Task: estimate the DFT (r2SCAN) result for ScZrTaO₆ (space group P4₂nm, No. 102).
Answer: hole effective mass (harmonic mean over directions) 2.029 m_e

Task: estimate the DFT (PBEsol) result for Ru₄CoCu₃Al₈ (space group Amm2, No. 38).
Answer: computed energy gap 0.00 eV

Task: estimate the PBEsol+U result for Cu2SnS2Se (space group Cmc21).
Answer: cell volume per atom 20.6 Å3/atom

Task: estimate the hybrid DFT (HSE06) result for La2NiPtO6 (space group C2/m) (spins up-up-down).
Answer: computed energy gap 3.45 eV

Q: What does rVV10 give for C₆H₄S₄ (space group P2₁/c, No. 14)?
A: The ΔEf is 0.09 eV atom⁻¹.

Task: estimate the PBEsol+DMFT result for Fe₅Al₃ (space group Cmmm, No. 65) (+1.5% uniaxial strain along [001]).
Answer: computed energy gap 0.00 eV

Q: What does rev-vdW-DF2 give for perfluoronaphthalene (C₁₀F₈)?
A: The me* is 6.56 m_e.

Task: estimate the hybrid DFT (HSE06) result for WRu₅Si₄ (space group P4/mmm, No. 123) (remark: doubtful).
Answer: average DOS within approximately ±0.2 eV of the Fermi level 0.212 states/eV per atom

Task: estimate the DFT (r2SCAN) result for Ba₂CuFeO₃S (space group P4/nmm, No. 129) (-1.2% biaxial strain in the (100) plane).
Answer: average DOS within approximately ±0.4 eV of the Fermi level 0.158 states/eV per atom, near-EF spin polarization -29.98 %, largest atomic spin magnetic moment 3.978 μ_B, strain energy 2.352 meV atom⁻¹ and mean in-plane stress σ∥ (positive = tensile) -1.739 GPa

Task: estimate the rVV10 result for C₅H₁₀CdN₄O₄S₂ (space group P2₁2₁2₁, No. 19) (remark: doubtful).
Answer: hole effective mass (harmonic mean over directions) 5.994 m_e

Task: estimate the PET-MAD-S 1.6+D3(BJ) (machine-learned potential) result for In₅Ga₃Se₇S (space group P3m1, No. 156).
Answer: B0 31 GPa

Task: estimate the MN15-L result for Hf3VS8 (space group R-3m).
Answer: near-EF spin polarization 92.65 %

Task: estimate the r2SCAN+D3(BJ) result for C₆H₆Br₂N₂O (space group P1̄, No. 2).
Answer: ΔEf -0.26 eV atom⁻¹

Q: What does r2SCAN+SOC give for ZnAg (space group Fd3̄m, No. 227)?
A: The average DOS within approximately ±0.2 eV of the Fermi level is 0.263 states/eV per atom.

Task: estimate the DFT (r2SCAN) result for TbPdAl₅ (space group P4/mmm, No. 123) (remark: without LO-TO splitting).
Answer: highest-frequency Γ mode without LO–TO splitting 336 cm^-1

Task: estimate the DFT (LDA) result for SnTe (space group I4/mmm, No. 139).
Answer: computed energy gap 0.00 eV
In the lab, SnTe (rock salt, Fm-3m) shows a band gap of 0.18 eV.

Task: estimate the DFT (r2SCAN) result for Sr₂Cr₃O₅ (space group Cmmm, No. 65).
Answer: average DOS within approximately ±0.2 eV of the Fermi level 0.220 states/eV per atom, near-EF spin polarization 78.44 % and largest atomic spin magnetic moment 3.551 μ_B

Q: What does sX-LDA give for BaPb₄S₅ (space group Immm, No. 71)?
A: The computed energy gap is 1.26 eV.

Task: estimate the DFT (r2SCAN) result for BeHgZn3Se5 (space group Imm2).
Answer: ΔEf -0.71 eV atom⁻¹

Task: estimate the DFT (r2SCAN) result for AgNiAl₂ (space group Pmma, No. 51).
Answer: cell volume per atom 14.2 Å3/atom

Q: What does GW (G0W0@HSE06) give for Ga2BN3 (space group Imm2) (at 10 GPa)?
A: The computed energy gap is 4.54 eV.

Q: What does DFT (PBEsol) give for MoIr₇ (space group P6̄m2, No. 187)?
A: The softest optical mode frequency at q = 0 (negative if unstable) is 92.96 cm^-1.

Q: What does PET-OMat-S+D3(BJ) (machine-learned potential) give for Cs₂CoSeSF (space group Cm, No. 8) (+1% uniaxial strain along [11-20])?
A: The strain energy is 0.371 meV atom⁻¹ and the stress along the uniaxial loading direction (positive for tension) is 0.541 GPa.

Task: estimate the MACE-MPA-0 (machine-learned potential) result for Rh₃CuAl₂ (space group P3m1, No. 156).
Answer: polycrystalline shear modulus in the Voigt-Reuss-Hill approximation 68.46 GPa, Young's modulus (Voigt–Reuss–Hill average) 179.4 GPa, second-order elastic constant C11 250.7 GPa, second-order elastic constant C12 101.3 GPa, second-order elastic constant C13 104.9 GPa and second-order elastic constant C33 303.3 GPa